Computed values

Al2PSb (R3m), -0.8% biaxial strain in the (11-20) plane | PET-OMAD-S (machine-learned potential) | atomic volume 24 Å3/atom
Co3Ni3Cd2N2 (Pmmm), +4.5% uniaxial strain along [100] | PBEsol | atomic volume 11 Å3/atom
Zn3P2 (Pn-3m), at 1.5 GPa | MACE-MPA-0 (machine-learned potential) | atomic volume 18 Å3/atom [lab value: Zn3P2 (P42/nmc) at ambient pressure: volume 18.59 Å³/atom (diffraction)]
SnGeSb4Te8 (C2/m) | rVV10 | atomic volume 33 Å3/atom
Mo2Se3Te (P3m1), P3m1 order with 24% unlike pairs | PBE+D3(BJ) | atomic volume 21 Å3/atom
CoNiGeSi (P21) | TPSS | atomic volume 11 Å3/atom
CrNbN2 (R-3m) | PBEsol | atomic volume 9 Å3/atom
CdAl2SnO6 (P-6m2), at 9 GPa | PBE | atomic volume 12 Å3/atom
Ga2AlP3 (I-4m2) | PBEsol | atomic volume 20 Å3/atom
LiMo3S6 (P-3m1), at 1.5 GPa | GFN1-xTB (tight binding) | atomic volume 16 Å3/atom
rutile HfO2 (P42/mnm), -1.5% biaxial strain in the (001) plane | PBE | atomic volume 13 Å3/atom [lab value: unstrained HfO2 (P21/c): volume 11.53 Å³/atom (diffraction)]
SrCdSn2O6 (R3) | PBEsol | atomic volume 14 Å3/atom
HfSi2O6 (C222) | SevenNet-0 (machine-learned potential) | atomic volume 17 Å3/atom
La5Sn3 (P63/mcm) | SevenNet-l3i5 (machine-learned potential) | atomic volume 35 Å3/atom
Ga2InAsSb2 (P3m1) | PET-OMat-S (machine-learned potential) | atomic volume 30 Å3/atom
PbSrTiSnO6 (P4/mmm) | PBEsol | atomic volume 13 Å3/atom